With MACE-MPA-0 (machine-learned potential), we obtain for HfZrO4 [P21] (+3% biaxial strain in the (010) plane) a volume of 12 Å³/atom. In experiments on TaVO5 (Pnma), the volume is 16.19 Å³/atom (diffraction). With PBE, we obtain for orthorhombic TaVO5 [Cmcm, No. 63] a volume of 16 Å³/atom. Calculations on tetragonal ordered Ta0.5Nb0.5Co3 [P4/mmm, No. 123] with SCAN yield a volume of 12 Å³/atom. Calculations on rhombohedral YInGa2O6 [R3, No. 146] with MACE-MPA-0 (machine-learned potential) yield a volume of 12 Å³/atom. Calculations on Hf3ZrS6Se2 [Cm] (+2.4% biaxial strain in the (100) plane) with PBE+D3(BJ) yield a volume of 23 Å³/atom. When MgIn (P4/mmm) is measured, the volume is 23.03 Å³/atom (diffraction). Calculations on tetragonal MgIn [P4/mmm, No. 123] with revTPSS yield a volume of 22 Å³/atom. When unstrained AuIn2 (Fm-3m) is measured, the volume is 22.91 Å³/atom (diffraction). With PBE, we obtain for AuIn2 [R3m] (+1.5% uniaxial strain along [0001]) a volume of 25 Å³/atom. With PBE, we obtain for tetragonal RuFeAl2 [P4/mmm, No. 123] (at 6 GPa) a volume of 12 Å³/atom. Calculations on PtNi3Si4 [Pm] with LDA yield a volume of 12 Å³/atom. With PBEsol, we obtain for trigonal HfNbSi2C4 [P3m1, No. 156] (-1.5% uniaxial strain along [0001]) a volume of 13 Å³/atom. With MACE-MPA-0 (machine-learned potential), we obtain for trigonal Co2NiGe6 [P-3m1, No. 164] (at 6 GPa) a volume of 15 Å³/atom. With r2SCAN, we obtain for tetragonal RuIr [P4/mmm, No. 123] a volume of 14 Å³/atom. Calculations on orthorhombic RePtS2Te2 [Imm2, No. 44] (-2% biaxial strain in the (100) plane) with PET-OMat-S (machine-learned potential) yield a volume of 24 Å³/atom. With PBE, we obtain for orthorhombic Pt10In2CTe [Pmmm, No. 47] a volume of 17 Å³/atom. With PBE, we obtain for orthorhombic Sn2Zn3O5 [Imm2, No. 44] a volume of 15 Å³/atom. In the lab, unstrained VAsO5 (P21/c) shows a volume of 11.92 Å³/atom (298 K, diffraction). With PET-OMat-S+D3(BJ) (machine-learned potential), we obtain for orthorhombic VAsO5 [Pmn21, No. 31] (-1.5% biaxial strain in the (001) plane) a volume of 13 Å³/atom.